1. AlBC₂Cu₂ (space group P6̄m2): MACE-MPA-0 (machine-learned potential) (remark: without LO-TO splitting) top optical phonon 967 cm-1
2. AuNi₇ (space group P4/mmm), -3% biaxial strain in the (001) plane: PBE volume 11.5 Å³/atom
3. Ac (space group Fm3̄m): PBEsol density of states within about 0.2 eV of the Fermi level 1.922 states/eV per atom, shear modulus (Hill average) 15.47 GPa, Young's modulus (Hill average) 38.68 GPa, elastic constant C11 39.76 GPa, elastic constant C12 18.81 GPa, elastic constant C44 20.09 GPa
4. 21R-CSi, -0.75% uniaxial strain along [0001]: PBEsol volume 10.3 Å³/atom; vs experiment: unstrained CSi (P3m1): volume = 10.35 Å³/atom (diffraction)
5. Co₂NiPtSi₄ (space group Pm), -0.5% biaxial strain in the (001) plane: PBE volume 12.8 Å³/atom
6. AlInNSb (space group P3m1), +3% shear strain between [11-20] and [1-100]: PBEsol density of states within about 0.2 eV of the Fermi level 0.240 states/eV per atom, shear stress 0.429 GPa
7. C₂N₄OY₂ (space group C2/c), +0.5% biaxial strain in the (001) plane: PBE volume 12.1 Å³/atom
8. ordered Mg₀.₅Zn₀.₅O (space group P6̄m2), -1.5% biaxial strain in the (10-10) plane: HSE06 computed smallest direct gap 3.794 eV; vs experiment: Mg0.5Zn0.5O (alloy, P63mc): band gap = 4.5 eV (film)